Within r2SCAN meta-GGA, ordered In0.875Ga0.125P0.625Sb0.375 [R3m] (+1.5% isotropic strain within the (0001) plane) is found to have a strain energy per atom of 4.734 meV/atom and a direction-averaged in-plane stress σip (positive for tension) of 1.739 GPa.
Mn1 Ni5 [Imm2] was studied in r2SCAN meta-GGA (remark: not the ground state), where its DOS near EF (about ±0.4 eV) equals 1.200 states/eV per atom, its degree of spin polarisation around EF equals -59.23 % and its largest atomic spin magnetic moment equals 3.822 μB.
Within HSE06 hybrid DFT, PbSnO3 [C2/m] (remark: doubtful: the k-points may have missed a band edge, or a crossing of bands) is found to have a calculated band gap of 3.06 eV. Experiment gives PbSnO3 (Fd-3m) a band gap of 2.8 eV (powder, UV-vis diffuse reflectance).
Cu15 Pt1 [P-6m2] was studied in GFN1-xTB (tight binding), where its average volume per atom equals 14.1 Å^3/atom.
Within vdW-DF3-opt1, Cd3 Pb2 S6 Sn1 [P3m1] (remark: doubtful: it includes the strain energy of another functional's geometry) is found to have a formation enthalpy of -0.63 eV/atom.
Within DFT (PBEsol), Cs1 F6 Pt1 [R-3m] (remark: without LO-TO splitting) is found to have an ω_max(Γ) of 623 cm⁻¹. Experimentally, Cs1 F6 Pt1 (R-3) has a highest zone-centre phonon of 636 cm⁻¹ (Raman).
Within DFT (PBEsol), Ag1 In4 Ni3 [P4/mmm] (P4/mmm-type order, 50% pairs of dissimilar atoms) is found to have a DOS near EF (about ±0.4 eV) of 0.409 states/eV per atom and a ΔE vs. Im-3m order of -21.23 meV/atom.
Within DFT (PBEsol), Fr2NaLiSe2 [P-4m2] (+1.5% uniaxial strain along [100]) is found to have a calculated band gap of 1.78 eV.